DFT results

zinc blende GaAs (110) (F-43m), GaAs termination above GaAs, from the bulk band edges
functional: r²SCAN
ionization energy: 5.1 eV
experimental value: ionisation energy = 5.47 eV ((110) face)

wolframite-type MoMnO<sub>4</sub> (010), 2 O termination above Mn, from the bulk band edges
functional: HSE
ionization energy: 6.5 eV

Fe<sub>2</sub>Cu<sub>2</sub>Ge<sub>4</sub>O<sub>13</sub> (100) (P2<sub>1</sub>/m), O termination above half a layer of Ge, 2 O, half a layer of Ge, half a layer of Ge and Ge, from the bulk band edges
functional: r2SCAN+U
ionization energy: 7.3 eV

Ca<sub>3</sub>SiN<sub>3</sub>F (001) (C2/c), CaF termination above N, from the bulk band edges
functional: HSE
remark: The ionisation energy lies outside the usual range, so it may be wrong
ionization energy: 1.9 eV

SrBa<sub>2</sub>TeO<sub>6</sub> (20-1) (C2/m), half a layer of Sr termination above BaO<sub>2</sub>, from the bulk band edges
functional: r²SCAN
ionization energy: 3.3 eV

alpha-Li<sub>2</sub>O (110), half a layer of Li<sub>2</sub>O termination above Li<sub>2</sub>O, from the bulk band edges
functional: HSE
ionization energy: 5.7 eV

monoclinic fergusonite-type NbHoO<sub>4</sub> (110), HoO termination above O, from the bulk band edges
functional: HSE
remark: 4f levels left out
ionization energy: 6.4 eV

CaScO(AsO4) (C2/c), (11-2) surface, ending in O over O and O, from the bulk band edges
functional: HSE
ionization energy: 8.7 eV

AgCsBr<sub>2</sub> (001) (Cmcm), AgCsBr2 termination above AgCsBr2, from the bulk band edges
functional: HSE
ionization energy: 5.9 eV

C<sub>6</sub>H<sub>8</sub>CdI<sub>2</sub>N<sub>4</sub> (100) (C2/c), H termination above C, from the bulk band edges
functional: HSE
ionization energy: 5.2 eV

Ti<sub>4</sub>SrO<sub>8</sub> (011) (P-1), half a layer of O termination above half a layer of O and Ti, from the bulk band edges
functional: r2SCAN+U
ionization energy: 5.2 eV

CdGaSbSe (R3m), (01-18) surface, ending in CdGaSb over Se, from the bulk band edges
functional: r2SCAN+rVV10
ionization energy: 5.0 eV

Zr3TiO8 (I-42m), (112) surface, ending in O over O and 2 O, from the bulk band edges
functional: HSE
ionization energy: 7.9 eV

Sb<sub>2</sub>O<sub>5</sub> (100) (C2/c), O termination above Sb, from the bulk band edges
functional: HSE
ionization energy: 8.9 eV

C14H16Ag2F6N6O8S2 (C2/m), (20-1) surface, ending in F over C, 2 F, 2 O, S, 2 H, OH, O, H, 2 H, CH2 and 3 C, from the bulk band edges
functional: r2SCAN+rVV10
ionization energy: 5.9 eV

Co<sub>2</sub>K<sub>6</sub>O<sub>5</sub> (111) (P4<sub>2</sub>/mnm), K termination above K and 2 K, from the bulk band edges
functional: r2SCAN+U
ionization energy: 2.0 eV